DFT results

According to r2SCAN meta-GGA, the Fe13Ni3 (111) surface [Amm2] has a surface energy of 2.4 J/m2.
At the DFT (PBEsol) level, BHf2N [Cmcm] shows a net magnetic moment of 0.0 μB/atom.
At the HSE06 hybrid DFT level, BaTi2O5 [Cmce] shows a calculated least direct gap of 4.39 eV.
According to r2SCANh, Au7GaO32Sr20 [I-42m] has a calculated band gap of 2.8 eV.
At the r2SCAN+rVV10 level, zircon-type O4PrV shows a depth of the self-trapped hole's level of 0.88 eV and a hole self-trapping energy of 0.378 eV.
According to r2SCAN, against HSE06's band edges, N on S's site in CuCdGaS3 [Cm] has a defect's acceptor level, above the valence-band top of 0.60 eV, a defect's deepest level, from the nearer band edge of 0.60 eV, a peak of the defect's emission of 0.72 eV and a defect's classical barrier to capture of 1.44 eV.
According to r2SCAN+U, Ruddlesden–Popper FFeO3Sr2 has a bulk modulus of 109 GPa.
According to r2SCAN meta-GGA, MnMo4Ta5 [P4/mmm] has an elongation of the equilibrium shape of 1.01, a flatness of the equilibrium shape of 1, a mean surface energy of the equilibrium shape of 3.02 J/m², a formation energy of a 5 nm particle of 0.227 eV per atom and a sphericity of the equilibrium shape of 0.95.
At the r2SCAN meta-GGA level, Ga3GeZr4 [Pmm2] shows a shear modulus of 80 GPa and a Young's modulus of 199 GPa.
In experiments on PbPd2Y (Fm-3m), the volume is 19.46 Å³/atom (diffraction). At the r2SCAN meta-GGA level, full-Heusler PbPd2Y shows a volume of 20 Å³/atom.
According to r2SCAN+rVV10, the SSiZr (001) surface [P4/nmm] has a surface energy of 0.6 J/m2.
According to r2SCAN meta-GGA, Cu2In2S5Zn [Cm] has a volume of 21 Å³/atom.